Calculated properties

## VW3 in No. 223
r²SCAN results
magnetic moment: 0.00 μ_B/atom

## Hf2CoCuSn2 in No. 115, temperature: 300
Boltzmann equation in r2SCAN results
r2SCAN direction-averaged lattice thermal conductivity κ_L at 300 K: 13.1 W m⁻¹ K⁻¹
lowest directional κ_L at 300 K (r2SCAN, phonon BTE): 11.74 W m⁻¹ K⁻¹
κ_L anisotropy (max/min) at 300 K from the r²SCAN phonon BTE: 1.18
average phonon linewidth-to-frequency ratio at 300 K from the Boltzmann transport equation with r2SCAN: 0.57 %
coherence fraction κ_C/(κ_P + κ_C) at 300 K from r2SCAN BTE calculations: 0.61 %

## Bi2SbTe3 in No. 164
HSE06, intrinsic part, bands filled at 300 K results
spin Hall conductivity (HSE06): 124 ħ/e S/cm
σ_SH (HSE06, spin ∥ spin current): 101 ħ/e S/cm

## In2GeAs in No. 115
r²SCAN results
√⟨v_F²⟩: 7.51 10⁵ m/s
ħω_p,a: 4.39 eV
b-axis plasma energy ħω_p: 4.39 eV
plasma frequency for light polarized along c: 2.45 eV

## InGaSeS in P63mc
r2SCAN with independent particles and HSE06's gap, where absorption reaches 1 per μm results
photon energy at α = 1 × 10⁴ cm⁻¹: 1.87 eV

## HgMo3Se6 in No. 187
r2SCAN+rVV10 results
magnetic moment: 0.00 μ_B/atom

## RbAu2In3 in No. 164
r²SCAN results
modulus of elasticity in shear: 13 GPa
modulus of elasticity: 34 GPa

## Ni3V2O8 in No. 64
r2SCAN+U results
formation energy: -1.90 eV atom⁻¹

## LiMgGa10O16 in No. 20, compare: mixture
GGA-PBEsol results
GGA-PBEsol atomic volume: 10.24 Å3/atom
PBEsol formation energy: -1.989 eV atom⁻¹

## Rb3Ba4AgHf2Zr2Nb4O24 in No. 35
r²SCAN results
magnetic moment: 0.00 μ_B/atom

## Tl2Ta3NbO11 in No. 15
HSE06 results
computed bandgap: 2.89 eV

## LaCuGe3 in No. 107
r2SCAN with the coupling to phonons results
γ (r2SCAN): 5.87 mJ/(mol K²)

## WO in No. 66
r2SCAN+U results
modulus of elasticity in shear: 20 GPa
modulus of elasticity: 58 GPa

## Li4Al3NbO8 in P3m1
r²SCAN results
ρ: 4.02 g/cc
energy relative to the most stable decomposition products: 81 meV per atom
cohesive energy: 5.69 eV atom⁻¹

## Tm2Mo2O7 in Cmc21
r2SCAN+U results
modulus of elasticity in shear: 43 GPa
modulus of elasticity: 116 GPa

## CaTi(BO3)2 in R-3
HSE06 results
computed bandgap: 4.97 eV

## MnGeO4 in No. 65, temperature: 300
r²SCAN results
relative weight of four-phonon processes in the scattering of heat-conducting phonons at 300 K (r2SCAN Boltzmann transport): 3.7 %
phonon mean free path at which the normalized cumulative κ_L reaches 0.5 (BTE with r2SCAN, T = 300 K): 73.4 nm

## HgAuTe5 in No. 160
r2SCAN, intrinsic part, bands filled at 300 K results
spin Hall conductivity (r2SCAN): -45 ħ/e S/cm
σ_SH (r2SCAN, spin ∥ spin current): 152 ħ/e S/cm

## BaZrN2 in No. 129
r²SCAN results
mean atomic volume: 18.3 Å3/atom

## Ca2Ge7O16 in P-4b2
r²SCAN results
phonon mean free path at which the normalized cumulative κ_L reaches 0.5 (BTE with r2SCAN, T = 300 K): 9.8 nm
relative weight of four-phonon processes in the scattering of heat-conducting phonons at 300 K (r2SCAN Boltzmann transport): 14.9 %

## MgAl2S4 in Imma
GGA-PBEsol results
compression modulus: 88 GPa

## LuCuO2 in No. 166, temperature: 300
r²SCAN results
maximum directional lattice thermal conductivity at 300 K from the Boltzmann transport equation with r2SCAN: 22.08 W m⁻¹ K⁻¹
average LTC at 300 K excluding isotope scattering, from r2SCAN Boltzmann transport calculations: 20.53 W m⁻¹ K⁻¹
relative weight of four-phonon processes in the scattering of heat-conducting phonons at 300 K (r2SCAN Boltzmann transport): 14.3 %
phonon mean free path at which the normalized cumulative κ_L reaches 0.5 (BTE with r2SCAN, T = 300 K): 173.6 nm
phononic thermal conductivity κ_ph parallel to the crystallographic a axis at 300 K from the BTE at the r2SCAN level: 19.47 W m⁻¹ K⁻¹
b-axis lattice thermal conductivity at 300 K from the Boltzmann transport equation with r2SCAN: 19.47 W m⁻¹ K⁻¹

## cubic ZrOS
G₀W₀@r2SCAN, with spin-orbit coupling where it matters, averaged at 300 K, over all directions results
⟨m_e*⟩ (G₀W₀): 1.18 m0

## Cd2ZnSe3 in Imm2
HSE06 results
computed minimum direct energy gap: 1.71 eV
measured: Cd2ZnSe3 (alloy, P63mc): band gap 1.99 eV (295 K, photoluminescence)